First-principles data

Compound & Symmetry & lab value & Functional & Volume [Å3/atom] \\
\hline
ordered NpBr0.5Cl2.5 & #6 & - & r2SCAN+rVV10 & 26 \\
Sc6Au5 & #71 & - & r²SCAN & 21 \\
RuCu3Al4 & #123 & - & r²SCAN & 13 \\
Ac3O4I & #123 & - & r²SCAN & 23 \\
Na3CeAc2S6 & #12 & - & r2SCAN+rVV10 & 26 \\
MgMn3TiO8 & #1 & - & r2SCAN+U & 11 \\
AlCrTaO6 & #102 & - & r2SCAN+U & 10 \\
TbTmAg2O4 & P-3m1 & - & r²SCAN & 16 \\
ScHfIrZn & F-43m & - & r²SCAN & 17 \\
CsAuI6 & #2 & - & r2SCAN+rVV10 & 42 \\
KHC3O2 & P21/c & volume 12.80 Å³/atom (293 K, diffraction) & r²SCAN & 13 \\
ordered Ba0.75Sr0.25Br2 & #139 & - & r2SCAN+rVV10 & 36 \\
FeThCl6 & C2/c & - & r2SCAN+U+rVV10 & 28 \\
Heusler Ni2TiGa & Fm-3m & volume 12.71 Å³/atom (diffraction) & r²SCAN & 12 \\
SrYb(CN2)Cl2 & #8 & - & r²SCAN & 20 \\
ScTiNi2Sn2 & #160 & - & r²SCAN & 18 \\
ordered OsAs1.5P0.5 & #6 & - & r²SCAN & 16 \\
Ti4GeC2As & P-6m2 & - & r²SCAN & 13 \\
C2H6AlCl3Se & #57 & volume 15.76 Å³/atom (100 K, diffraction) & r2SCAN+rVV10 & 15 \\
RbCuCrF6 & #5 & - & r2SCAN+U & 15 \\
MgPt6Ga & #123 & - & r²SCAN & 15 \\
BaNiPdGa & R3m & - & r²SCAN & 22 \\
ordered La3SiTe1.5S0.5 & #12 & - & r2SCAN+rVV10 & 31 \\
LaAg(CO3)2 & #15 & - & r²SCAN & 14 \\
Pd4Ag3Sb & #139 & - & r²SCAN & 16 \\
Sc12Co5In & #71 & - & r²SCAN & 20 \\
FrYMnTe3 & #63 & - & r2SCAN+rVV10 & 37 \\
C12H9ClN4O3 & #9 & - & r2SCAN+rVV10 & 11 \\
Ba3PtO6 & #12 & - & r²SCAN & 17 \\
Zr2Au2Zn15 & #166 & - & r²SCAN & 15 \\
CsLi2CeCl6 & #148 & - & r2SCAN+U & 33 \\
AuGaSn & #216 & - & r²SCAN & 22 \\